Calculated properties

We ran HSE06 on PdIn2 (space group I4/mcm) and found that its calculated VBM–CBM gap is 0.00 eV.

When NaMgRhH6 (space group F-43m) is calculated with AM05, the calculated VBM–CBM gap is 2.75 eV.

When HfTaNbC3 (space group Imm2) (-1.5% uniaxial strain along [100]) is calculated with LDA, the calculated VBM–CBM gap is 0.00 eV.

We ran HSE06 on TiMoSi2 (space group Pmm2) and found that its calculated VBM–CBM gap is 0.00 eV.

When Zn3SSe2 (space group I-4m2) (+0.8% biaxial strain in the (001) plane) is calculated with evGW0@r2SCAN, the calculated VBM–CBM gap is 2.99 eV.

We ran GW (G0W0@HSE06) on AgGaGeSe4 (space group I-4) (+1.2% uniaxial strain along [100]) and found that its calculated VBM–CBM gap is 2.56 eV. Experiment gives unstrained Ag0.5Ga0.5Ge0.5Se2 (alloy, I-42d) a band gap of 1.86 eV.

When V8Au (space group I4/mmm) (-1% biaxial strain in the (001) plane) is calculated with HSE12, the calculated VBM–CBM gap is 0.00 eV.

When LaBi4AgS8 (space group R3m) is calculated with HSE06, the calculated VBM–CBM gap is 2.04 eV.